Simulation summary

CO adsorbed on the Ru (10-15) facet was studied in r2SCAN+rVV10//rev-vdW-DF2 (remark: the same calculation in rev-vdW-DF2 missed its lab check), where its E_ad (negative = bound) equals -2.40 eV and its formation energy E_f with respect to gaseous CH4, H2O and H2 equals 0.67 eV. the gas-phase dissociative electron attachment e⁻ + InMe2Ph → InMePh + CH3⁻ was studied in ωB97M-V//ωB97X-D3(BJ) (remark: not checked against measurements), where its thermodynamic energy threshold E_thr at 0 K equals 2.73 eV. Within HSE06 on r2SCAN geometries, an In atom (bonded to 6 O at 2.08 to 2.37 Å) in In2O3 in the amorphous state (pristine structure from quench run 2) (remark: such values missed their lab check, which had only other elements; a learned potential made the glass) is found to have a ¹¹⁵In nuclear quadrupole coupling constant (C_Q) of -244 MHz. Within r2SCAN, an O atom (bonded to 1 In and 3 Zn; 3.10 Å from the defect) at an O vacancy (charge 0; the missing O was bonded to 1 Ga and 3 Zn; nearest metals Zn at 1.7 Å, Zn at 1.8 Å, Ga at 1.8 Å, Zn at 2.6 Å and In at 3.4 Å) in InGaZnO4 in the amorphous state (remark: not checked against measurements; a learned potential made the glass; with the core hole its sign may differ) is found to have a ΔE_B(O 1s, initial state) with respect to the pristine-film O average of 0.20 eV and an initial-state O 1s core-level binding energy shift relative to the same atom in the defect-free structure of 0.11 eV. Within rev-vdW-DF2, Mo(NH3)(CO)* → Mo(NH2)(CO)* + H* on the Mo/N-terminated β-Mo2N(001) surface (remark: this method missed its lab check) is found to have an energy barrier for the surface reaction from the adsorbed initial state of 0.90 eV. Within r2SCAN+rVV10, a free-standing (001) film of 6 cation layers cut from tetragonal (P42/nmc) ZrO2 (indexed on a 3.6 × 3.6 × 5.2 Å cell, with 1 H2O taken up on each face per 26 Å² cell) (remark: not checked against measurements; the film left that phase as it relaxed, and what it became depends on the search) is found to have an average Bader charge per cation in cation layer 1 from each surface, both sides averaged of 2.66 e, an average Bader charge per cation in cation layer 2 from each surface, both sides averaged of 2.68 e and an average Bader charge per cation in cation layer 3 from each surface, both sides averaged of 2.68 e. Within PBEsol, perovskite SrHfO3 with 1 Sc substituting for Hf and 1 H interstitial per 8 formula units (zero-stress geometry in P1, lowest-energy atomic arrangement found, axes chosen so that a_pc ≤ b_pc ≤ c_pc) (remark: the same calculation in r2SCAN+rVV10 missed its lab check) is found to have a soft-mode frequency (E ∥ a) of 217 1/cm, a polar soft-mode frequency ω_SM along b of 234 1/cm, a wavenumber of the soft transverse optical phonon polarised along c of 121 1/cm, a ratio of the soft-mode dielectric strength to the ionic permittivity along a of 0.20, a soft-mode share of the b-axis lattice permittivity of 0.13 and a fractional soft-mode contribution to ε_ion along c of 0.12. Ga-doped polar orthorhombic Hf0.5Zr0.5O2 (Pca2₁) with Ga on 12.5% of cation sites and charge-compensating vacancies on 3.12% of O sites (σ = 0, Hf14Zr14Ga4O62 SQS (one configuration), monodomain, direction 1 = longest axis, direction 3 = +P defined from the fluorite structure) was studied in HSE06 (remark: not checked against measurements; the polar phase is strongly distorted), where its piezoelectric coefficient d33 equals -1.9 pm/V, its piezoelectric coefficient d31 equals -4.4 pm/V, its piezoelectric coefficient d32 equals -2.1 pm/V, its piezoelectric coefficient d15 equals -3.6 pm/V, its piezoelectric coefficient d24 equals 6.6 pm/V and its substrate-clamped piezoelectric response d33,f along c equals -3.57 pm/V. Within r2SCAN, interstitial H in amorphous In-Ga-Zn oxide (In:Ga:Zn = 1:3:6) (154-atom sample no. 7, Fermi level at the conduction band minimum, against ½H2) (remark: a learned potential made the glass; not checked against measurements) is found to have an E_f at the most stable site (q = +1) of -0.81 eV and a defect formation energy at the lowest-energy site (q = -1, only the hydride counted for q = -1) of 0.35 eV. Within transition-state theory on rev-vdW-DF2, a single Ta atom adsorbed on TiN(111) with a complete O overlayer at the bulk-continuation N sites (remark: the same calculation in r2SCAN+rVV10 missed its lab check on barriers; an idealized termination; the prefactor is assumed, and may be tenfold off) is found to have a surface-diffusion hop rate per path, lowest-barrier direction, 25 °C of 2.1e-08 s⁻¹, a surface-diffusion hop rate per path, lowest-barrier direction, 100 °C of 0.00034 s⁻¹, a surface-diffusion hop rate per path, lowest-barrier direction, 250 °C of 24 s⁻¹ and a surface-diffusion hop rate per path, lowest-barrier direction, 400 °C of 12000 s⁻¹. Within ωB97M-V//ωB97X-D3(BJ), the gas-phase dissociative electron attachment e⁻ + Mo(C6H6)2 → Mo(C6H6)⁻ + C6H6 (remark: not checked against measurements) is found to have a thermodynamic energy threshold E_thr at 0 K of 2.98 eV. Within transition-state theory on optB88-vdW//r2SCAN+rVV10, the reaction [C2H3O2]* + MoCl5 → Cl* + [C2H3O2]MoCl4* at a full inhibitor layer of acetic acid (bound by AcOH → C2H3O2* + ½ H2; 6.8 per nm²) on bare cobalt(0001) (1.47 nm² supercell, gas pressure 10 Pa) (remark: not checked against measurements; a chelated product may be lower; a product has no bond to the surface, and might desorb; an unconfirmed saddle; each molecule is taken to wait as the bound ion; the adsorbed precursor is ionized, so this holds only at about one per cell; the product can fall back, so it assumes a further step that takes 1 s; with estimated vibrations) is found to have a log10 of the net rate per site in s⁻¹ at 250 °C, ignoring competing reactions of -6.2, a log10 of the net rate per site in s⁻¹ at 400 °C, ignoring competing reactions of -4.5 and a log10 of the net rate per site in s⁻¹ at 550 °C, ignoring competing reactions of -4.0. A surface Ti atom (bonded to 8 Si, and to Br of the adsorbate; 0.1 Å above the adsorbate-free surface's top heavy atom) beside reacted HBr (split into Br (on Ti) and H (on Si and Ti)) on clean C54-TiSi2(001) (areal coverage of 0.64 per square nanometer) was studied in RPBE ΔSCF on r2SCAN+rVV10 geometries (remark: its lab check passed, but had no case like this; the thin slab distorts; the surface is metastable, as it has a lower form; other products may be lower), where its Ti 2p3/2 chemical shift referenced to the substrate's own Ti 2p3/2 line equals 0.80 eV. Within HSE06 ΔSCF on r2SCAN geometries, the (P_Si + Ge_Si) complex in β-Si3N4 (P6_3/m, No. 176) (charge +1, atom: Ge with 4 N at 1.81 to 1.88 Å, part of the defect) (remark: such values missed their lab check) is found to have a Ge 2p BE shift referenced to the germanium-on-silicon defect with charge 0 of 0.69 eV. HCl adsorbed on Si-terminated IrSi(011) (axes b < a < c) was studied in detailed balance with unit sticking on rev-vdW-DF2 (remark: this method missed its lab check on binding energies), where its log10 k_des (s⁻¹) at 200 °C equals 10.9, its log10 k_des (s⁻¹) at 300 °C equals 11.4 and its log10 k_des (s⁻¹) at 400 °C equals 11.7. Within r2SCAN+rVV10, a gain peak (mostly the O-H stretch of OH bonded to Si; the higher in wavenumber of 2 such) in the infrared difference spectrum (after less before, reacting groups only, field normal to the surface, 20 cm-1 line width) of the step O-H* + SiH2I2 → O-SiH2I* + HI on hydroxylated (101) face of α-cristobalite SiO2 with 4.9 OH nm⁻² present as single silanols (in-plane cell area of 1.6 nm²) (remark: not checked against measurements; the product may have lower forms) is found to have an increase in infrared intensity per cell (equivalent single line of the same height) of 37 km/mol. Measurements on Ni (Fm-3m) find an ordered moment of 0.6 μB (for Ni, reduced to saturation at 0 K). cubic Ni (Fm-3m, No. 225) was studied in r2SCAN+rVV10//rev-vdW-DF2 (remark: only collinear orders in a small cell were searched), where its net moment m per formula unit equals 0.75 Bohr magnetons and its maximum atomic magnetic moment μ_max equals 0.75 Bohr magnetons. gaseous BCl2(NHMe) (name: dichloro(methylamino)borane) was studied in PBE0-D3(BJ)//ωB97X-D3(BJ) (remark: not checked against measurements; the ion is at best metastable; a dipole-bound anion wouldn't show in this basis), where its electron affinity E(optimized neutral) − E(optimized anion) equals -0.57 eV. Within HSE06, interstitial Fe in 2H-WS2 (P63/mmc) (with the pure elements as reservoirs) (remark: a lower state may be missing; a hybrid suits this metal reservoir poorly; not checked against measurements) is found to have a formation energy (E_F = E_g/2) of 1.79 eV, a q minimizing the formation energy E_f(q) at E_F = E_g/2 above the VBM of 1 e, a formation energy (charge +2, Fermi level at VBM) of 0.77 eV, a formation energy (charge +1, Fermi level at VBM) of 1.00 eV and a formation energy (charge 0, Fermi level at VBM) of 2.35 eV. the gas-phase reaction HfCpCl3 + Si(OH)(OSiH3)3 → HfCp(OH)Cl2 + SiCl(OSiH3)3 (second reactant: a molecular model of a lone silanol; surface modeled: silica) was studied in PW6B95-D3(BJ)//ωB97X-D3(BJ) (remark: not checked against measurements), where its heat of reaction ΔH at 298 K equals 41.5 kJ/mol. Within r2SCAN with half a core hole, a hydroxyl's O at interstitial H (charge +1) in Ga2O3 in the amorphous state (remark: such values missed their lab check; a learned potential made the glass; some sites include a lasting rearrangement of the glass) is found to have a first-moment (centroid) shift ΔE of the O K-edge absorption versus the same atom in the defect-free host, mean for 16 sites of 1.24 eV, a first-moment (centroid) shift ΔE of the O K-edge absorption versus the same atom in the defect-free host, lowest of 16 sites of 0.74 eV, a maximum signed shift among 16 sites of the O K-edge NEXAFS centroid from that of the same atom in the defect-free cell of 1.80 eV and a 1σ dispersion of the change in X-ray absorption centroid position at the oxygen K edge over 16 sites of 0.33 eV. Co on Ti's site in Ti2AlC (P63/mmc) was studied in PBEsol on r2SCAN geometries (remark: not checked against measurements), where its Co impurity formation energy, referenced to bulk Co and bulk Ti equals 2.15 eV. Within r2SCAN + Boltzmann transport with a constant mean free path, hexagonal TiB2 (at the r2SCAN equilibrium geometry) (remark: this method missed its lab check) is found to have a Hall carrier concentration n_H at 295 K (from the magnitude of the mean R_H) of 0.316 ×10²² cm⁻³ and a Hall mobility per nm of mean free path at 295 K of 8.76 cm²/(V s). Within harmonic transition-state theory on rev-vdW-DF2, the reaction Mo((CH3)3CN)2* → Mo(CH3C(CH2)(CH3)N)((CH3)3CN)* + H* on Mo(111) (remark: this method missed its lab check on barriers) is found to have a 200 °C forward rate constant, log10(k/s⁻¹) of 6.7, a 300 °C forward rate constant, log10(k/s⁻¹) of 7.8, a 400 °C forward rate constant, log10(k/s⁻¹) of 8.6 and a log10 of the reverse reaction rate per site in s⁻¹ at unit coverages and 300 °C of 5.5. Within PBEsol (partly with r2SCAN force constants) + T-matrix and Boltzmann transport, interstitial Li in monoclinic HfO2 (P21/c) (charge +1, no free-carrier scattering, 1e20 defects/cm³, averaged over directions) (remark: the same calculation in r2SCAN missed its lab check on dopants that give free carriers; the defect's scattering is probably a little low; the host's anharmonic force constants fit less well than usual) is found to have a κ_ph at room temperature for a 20 nm phonon-boundary scattering length of 4.97 W/m-K, a κ_ph at room temperature for a 100 nm phonon-boundary scattering length of 7.71 W/m-K and a κ_ph at room temperature for a 1000 nm phonon-boundary scattering length of 10.7 W/m-K. An O atom (bonded to 2 Ga and 1 Zn; 3.28 Å from the defect) (the higher in shift of 2 such) at interstitial H (charge -1; as a hydroxyl; nearest metals Ga at 2.4 Å, Zn at 2.5 Å, Zn at 2.5 Å, Ga at 2.8 Å and In at 3.0 Å) in In-Ga-Zn oxide (amorphous, 1:4:1 metal atomic ratio) was studied in r2SCAN (remark: not checked against measurements; a learned potential made the glass; it may ionize in a larger cell; metals trap two of the electrons, and in HSE06 such forms are almost never as stable as charge +1; without the cell's charged background, about 0.2 eV higher per unit of positive charge; with the core hole its sign may differ), where its ΔE_B(O 1s, initial state) with respect to the pristine-film O average equals -0.49 eV and its initial-state O 1s core-level binding energy shift relative to the same atom in the defect-free structure equals -0.13 eV. Within LAK ΔSCF on r2SCAN geometries, In-Ga-Zn oxide (amorphous, 2:1:2 metal atomic ratio) (pristine structure from quench run 1) (remark: such values missed their lab check; a learned potential made the glass) is found to have a change in the average core-level separation E_b(O 1s) − E_b(In 3d) compared with the In2O3 crystal of 0.13 eV, a shift of the average ΔBE (O 1s − Ga 2p) from its value in crystalline β-Ga2O3 of -0.27 eV and a change in the average core-level separation E_b(O 1s) − E_b(Zn 2p) compared with the ZnO crystal of -0.44 eV. An In atom (bonded to 5 O; 3.79 Å from the defect) at an O vacancy (charge 0; the missing O was bonded to 4 In; nearest metals In at 2.2 Å, In at 2.2 Å, In at 2.4 Å, In at 2.4 Å and In at 3.1 Å) in In-Ga-Zn oxide (amorphous, 4:2:3 metal atomic ratio) was studied in r2SCAN (remark: not checked against measurements; a learned potential made the glass; with the core hole its sign may differ), where its ΔE_B(In 1s, initial state) with respect to the pristine-film In average equals 0.15 eV and its initial-state In 1s core-level binding energy shift relative to the same atom in the defect-free structure equals -0.02 eV. Within detailed balance with unit sticking on r2SCAN+rVV10//rev-vdW-DF2, AlH3 adsorbed on the Ir (111) facet (remark: the same calculation in rev-vdW-DF2 missed its lab check on binding energies; a bond is so stretched that an adsorbate may be little more than its pieces) is found to have a log10 k_des (s⁻¹) at 200 °C of -34.4, a log10 k_des (s⁻¹) at 300 °C of -25.6 and a log10 k_des (s⁻¹) at 400 °C of -19.4. Within r2SCAN+rVV10, wurtzite AlN co-doped with Mg (8.33% of cation sites) and Zr (8.33% of cation sites) ((0001)-oriented film at +3% biaxial strain, single Al40Mg4Zr4N48 special quasirandom structure) (remark: this method missed its lab check) is found to have a thickness-extensional coupling factor squared, k_t² of 24.5 %. Within TASK, interstitial H near the interface of SiO2 on the polar faces of GaN (5.0 Å into the GaN from interface 1, the Ga face, (0001), of GaN against SiO2, bonded to 1 N at charge +1, bonded to 3 Ga at charge -1) (remark: one site in one model; a metastable level in HSE06; the same calculation in HSE06 missed its lab check) is found to have a thermodynamic charge transition level ε(0/-1) referenced to the GaN valence band maximum of 1.30 eV. Within PBE0-D3(BJ)//ωB97X-D3(BJ), the O-loss channel forming CF3O⁻ in DEA to gaseous CF3OO (parent molecule: trifluoromethylperoxyl radical) (remark: not checked against measurements) is found to have a thermodynamic energy threshold E_thr at 0 K of -1.70 eV.